Calculated properties

Tl4PbTe3 in I4/mcm, No. 140 by r²SCAN -> c 13.319 Å; vs lab value: a = 8.841, c = 13.056 Å (tetragonal, X-ray diffraction)
ZnB12O14(OH)10 in P21/c, No. 14 by PBEsol -> c 8.665 Å
AlB2-type HfB2 in P6/mmm by PBE -> c 3.486 Å; vs lab value: a = 3.141, c = 3.47 Å (ZrB2 type, hexagonal, X-ray diffraction)
tetragonal V5Si3 by PBE -> c 4.729 Å; vs lab value: a = 9.428, c = 4.75 Å (T1, tetragonal)
2H-MoSe2 by r²SCAN -> c 13.652 Å; vs lab value: a = 3.29, c = 12.8 Å (hexagonal)
beta-SrCN2 in R-3m, No. 166 by r²SCAN -> c 15.086 Å; vs lab value: a = 3.973, c = 15.028 Å (293 K, diffraction)
wurtzite InN in P63mc, No. 186 by PBE -> c 5.787 Å; vs lab value: a = 3.54, c = 5.705 Å (hexagonal)
LaCuOTe in P4/nmm, No. 129 by PBEsol -> c 9.189 Å; vs lab value: c = 9.326 Å (single crystal, 153 K, single-crystal X-ray diffraction)
chalcopyrite AgAlTe2 by PBE -> c 12.233 Å; vs lab value: c = 11.85 Å
1T-ZrS2 in P-3m1 by r²SCAN -> c 6.103 Å; vs lab value: a = 3.67, c = 5.84 Å (CdI2 type)
GdAg2 in I4/mmm by PBE -> c 9.390 Å; vs lab value: a = 3.728, c = 9.296 Å (MoSi2 type, X-ray diffraction)
chalcopyrite ZnGeAs2 in I-42d, No. 122 by r²SCAN -> c 11.206 Å; vs lab value: a = 5.67, c = 11.15 Å
NaInSe2 in R-3m, No. 166 by PBE -> c 21.165 Å; vs lab value: a = 3.972, c = 20.89 Å (CsCl2I type)
MnPSe3 in R-3 by r²SCAN -> c 20.977 Å; vs lab value: c = 20.051 Å (synchrotron powder X-ray diffraction)